DFT results

Q: What does r2SCAN meta-GGA give for BaSrYTaO6 (space group Pc)?
A: The ρ_calc is 6.71 g cm⁻³, the ΔE vs. competing phases is 12 meV per atom and the cohesive energy of the solid is 6.74 eV/atom.

Q: What does r²SCAN+U+rVV10, without spin-orbit coupling, averaged at 300 K, over all directions give for CaMg₇Ni₂O₁₀ (space group C2/m)?
A: The average hole effective mass is 2.80 m₀.

Q: What does r2SCAN meta-GGA give for KAu₆Sb₂ (space group P4/mmm)?
A: The volume per atom is 23.4 A^3/atom.

Q: What does r2SCAN meta-GGA give for Ti₆Ru₇Al (space group R3̄)?
A: The ρ_calc is 8.50 g cm⁻³, the ΔE vs. competing phases is -4 meV per atom, the cohesive energy of the solid is 6.27 eV/atom and the electronic density of states at the Fermi level N(EF) is 0.20 per eV per atom.

Task: estimate the r2SCAN meta-GGA result for Ba₂Pt₂Al (space group Immm).
Answer: enthalpy of formation -0.83 eV/atom

Task: estimate the r2SCAN meta-GGA result for ScNiPd₄Pt₈(21̄1) (space group P1̄).
Answer: work function φ 5.20 eV

Task: estimate the r²SCAN+rVV10 result for Cu₃Sc₅In₂S₁₀ (space group P2/m).
Answer: volume per atom 19.6 A^3/atom

Experimentally, Y2Si2O7 (phase not stated) has a density of 4.06 g/cm³.
Task: estimate the r²SCAN+rVV10 result for Y2Si2O7 (space group P-1).
Answer: ρ_calc 4.35 g cm⁻³, ΔE vs. competing phases -23 meV per atom and cohesive energy of the solid 7.03 eV/atom

Q: What does r2SCAN meta-GGA give for W2Pt2C (space group R-3m)?
A: The G is 94 GPa and the Young's modulus (Y) is 254 GPa.

Task: estimate the r2SCAN meta-GGA result for U₁₈Zr₁₂C₂₉ (space group Pm) (treated as non-magnetic).
Answer: enthalpy of formation -0.52 eV/atom

Q: What does r2SCAN meta-GGA give for RbTi₃N₄ (space group P6₃/mmc)?
A: The G is 110 GPa and the Young's modulus (Y) is 274 GPa.

Q: What does r²SCAN+rVV10 give for Sc₆Cu₂O(101̄) (space group P2₁/c)?
A: The surface energy is 1.76 J m⁻².

Q: What does r2SCAN meta-GGA give for Ba₃Be₂ZnSi₃ (space group P6̄2m)?
A: The magnetic moment is 0.00 μ_B/atom.

Q: What does r²SCAN+rVV10 give for Ir2GaAs (space group Pmn21)?
A: The magnetic moment is 0.00 μ_B/atom.

Q: What does r²SCAN+rVV10 give for K₄Na₄Tl₃InAl₄F₂₄ (space group P4̄2m)?
A: The magnetic moment is 0.00 μ_B/atom.

Q: What does r2SCAN meta-GGA give for MgZnTe₂ (space group Pna2₁)?
A: The G is 18 GPa and the Young's modulus (Y) is 46 GPa.

Q: What does r2SCAN meta-GGA give for the (201) surface of CaIr2SiAs (space group P4/nmm)?
A: The surface energy is 1.16 J m⁻².

Q: What does r²SCAN+rVV10 give for RbCu(OH)₄ (space group Amm2)?
A: The calculated band gap is 1.75 eV.

Q: What does r2SCAN meta-GGA give for NiRhPb₃(100) (space group Pnma) (remark: on (100), S next to Pb, H to Rh)?
A: The activation barrier Ea for dissociative adsorption of H₂S(g) calculated with the r2SCAN functional is 0.21 eV, the r2SCAN activation energy for dissociation of adsorbed H₂S is 0.36 eV, the r2SCAN transition-state energy for H₂S dissociation is 0.21 eV and the final-state energy for H₂S dissociation onto adjacent sites (r2SCAN) is -0.46 eV.

Task: estimate the HSE06 hybrid DFT result for MgNiO2 (space group R-3m).
Answer: enthalpy of formation -2.15 eV/atom

In the lab, LiZnN (F-43m) shows a volume of 9.67 Å³/atom (diffraction).
Q: What does r2SCAN meta-GGA give for LiZnN (space group Pnma)?
A: The volume per atom is 9.8 A^3/atom.

Q: What does r²SCAN+rVV10 give for BiInSe₃ (space group R3m)?
A: The enthalpy of formation is -0.52 eV/atom.

Q: What does r2SCAN meta-GGA give for Ti₃CuO (space group Cmcm)?
A: The magnetic moment is 0.00 μ_B/atom.

Q: What does HSE06 hybrid DFT give for Si12O23 (space group P2)?
A: The calculated band gap is 5.67 eV.

Task: estimate the r2SCAN meta-GGA result for pyrochlore In₂Ru₂O₇(110).
Answer: surface energy 1.49 J m⁻²

Q: What does r2SCAN meta-GGA give for KSiON (space group Cmce)?
A: The enthalpy of formation is -1.72 eV/atom.

In the lab, BaO2 (I4/mmm) shows a formation enthalpy of -629.7 kJ/mol (298 K).
Task: estimate the r²SCAN+U+rVV10 result for tetragonal BaO2 (space group I4/mmm).
Answer: enthalpy of formation -2.20 eV/atom

Q: What does r2SCAN meta-GGA give for AgInSiSe₄ (space group I4̄)?
A: The volume per atom is 27.6 A^3/atom.

Task: estimate the HSE06 hybrid DFT result for Pb₂₆SiS₂₇ (space group R3m).
Answer: calculated band gap 0.69 eV

Task: estimate the r²SCAN+U result for LiSm2FeO6 (space group P21/c) (remark: 4f moments left out).
Answer: largest atomic magnetic moment 2.67 μ_B, saturation magnetization 0.00 T and FM stabilisation energy against the most favourable competing order -4 meV per magnetic atom

Q: What does r²SCAN+D4 give for HfMo₆S₁₄Br₆Cl₆ (space group R3̄m)?
A: The G is 9 GPa and the Young's modulus (Y) is 24 GPa.

Q: What does r2SCAN meta-GGA give for La₄Zn₂NbVO₁₂ (space group P1̄) (remark: the magnetic order is undecided)?
A: The magnetic moment is 0.10 μ_B/atom.